- Ca(OH)2 in P-3m1: r2SCAN+D4 a-axis lattice constant 3.574 angstrom, cell length c 4.794 angstrom [lab value: a = 3.585, c = 4.871 Å (83 K, diffraction)]